calcium tin selenide CaSn$_{4}$Se$_{5}$ [R$\bar{3}$m, no. 166], +1.2% shear strain between [0001] and [11-20] / DFT-r2SCAN (remark: doubtful: the gap is so narrow that the bands may be crossed or inverted) / theoretical lowest direct bandgap: 0.127 eV
C$_{9}$H$_{3}$Cl$_{2}$NO$_{2}$S [C2/c, no. 15] / HSE12 / theoretical lowest direct bandgap: 4.050 eV
CaWO4 [I41/a] / DFT-HSE06 / theoretical lowest direct bandgap: 5.743 eV
Sb2Se2S [R3m] / rev-vdW-DF2 / theoretical lowest direct bandgap: 0.297 eV [expt.: Sb2Se2S (alloy, Pnma): band gap 1.25 eV (nanostructure, optical absorption)]
epsilon-O [C2/m], at 6 GPa / optB88-vdW / theoretical lowest direct bandgap: 0.801 eV
Cu6TiWSe8 [F-43m] / DFT-PBEsol / theoretical lowest direct bandgap: 0.847 eV
Al$_{2}$S$_{3}$ (aluminum sulfide) [C2/c, no. 15], on the lattice of Al2Se3 / DFT (LDA) (remark: doubtful: a control may not isolate what it is meant to, or may not be quite as described) / theoretical lowest direct bandgap: 1.464 eV [expt.: unstrained Al2S3 (P61): band gap 4.1 eV]
potassium cadmium titanium oxide K$_{2}$CdTiO$_{4}$ [I$\bar{4}$, no. 82], +3.38% shear strain between [001] and [110] / GW (G0W0 from r²SCAN) / theoretical lowest direct bandgap: 5.100 eV
tantalum iridium phosphide Ta$_{4}$Ir$_{5}$P$_{5}$ [I$\bar{4}$, no. 82], at 4 GPa / PBE0-1/3 / theoretical lowest direct bandgap: 2.976 eV
copper zinc indium sulfide Cu$_{2}$ZnIn$_{2}$S$_{5}$ [Cm, no. 8] / DFT-r2SCAN / theoretical lowest direct bandgap: 0.378 eV
copper gold aluminum selenide CuAuAl$_{2}$Se$_{4}$ [I$\bar{4}$, no. 82], at 2 GPa / DFT-r2SCAN / theoretical lowest direct bandgap: 1.190 eV
C$_{6}$H$_{6}$BrNO [P2$_{1}$, no. 4] / HISS+SOC / theoretical lowest direct bandgap: 5.179 eV
CdI2-type silicon disulfide / HSE06+D3 / theoretical lowest direct bandgap: 2.919 eV / direction-averaged hole mass m$_{h}$ (harmonic mean): 0.457 m_0
wurtzite-stannite Cu$_{2}$HgGeS$_{4}$ [Pmn2$_{1}$, no. 31] / AK13 / theoretical lowest direct bandgap: 0.768 eV [expt.: band gap 1.6 eV (high-temperature orthorhombic)]
MgZn$_{5}$S$_{4}$Se$_{2}$ [P3m1, no. 156] / DFT-HSE06 / theoretical lowest direct bandgap: 2.709 eV / direction-averaged hole mass m$_{h}$ (harmonic mean): 0.463 m_0
TlAlPo$_{2}$ [I4/mcm, no. 140] / HSEsol / theoretical lowest direct bandgap: 0.621 eV / median energy of optical transitions: 3.368 eV
NaLiTlPO$_{4}$ [I$\bar{4}$, no. 82] / DFT-HSE06 / theoretical lowest direct bandgap: 4.813 eV
CaTiGe$_{2}$O$_{7}$ [C2, no. 5], +0.5% biaxial strain in the (001) plane / DFT-r2SCAN / theoretical lowest direct bandgap: 3.623 eV
InS [P-3m1] / DFT (LDA) / theoretical lowest direct bandgap: 0.565 eV [expt.: InS (β, orthorhombic): smallest direct gap 2.58 eV]
ordered In$_{0.25}$Ga$_{0.5}$Al$_{0.25}$As [I$\bar{4}$, no. 82] / DFT-HSE06 / theoretical lowest direct bandgap: 1.409 eV
barium lead oxide Ba$_{3}$Pb$_{5}$O$_{8}$ [I4mm, no. 107] / DFT-HSE06 / theoretical lowest direct bandgap: 2.750 eV / direction-averaged hole mass m$_{h}$ (harmonic mean): 1.856 m_0 / median energy of optical transitions: 6.083 eV
Ca$_{4}$GeTe$_{2}$S$_{3}$ [C2, no. 5], -2.4% uniaxial strain along [100] / DFT-HSE06 / theoretical lowest direct bandgap: 2.611 eV / energy relative to the unstrained structure: 4.024 meV/atom / σ (uniaxial, tension positive): -1.974 GPa
C3H6N8O [P21/c] / HSE06+D3(BJ) / theoretical lowest direct bandgap: 4.413 eV
CO$_{2}$ (carbon dioxide) [P4$_{2}$/mnm, no. 136], at 1 GPa / r²SCAN+rVV10 / theoretical lowest direct bandgap: 7.775 eV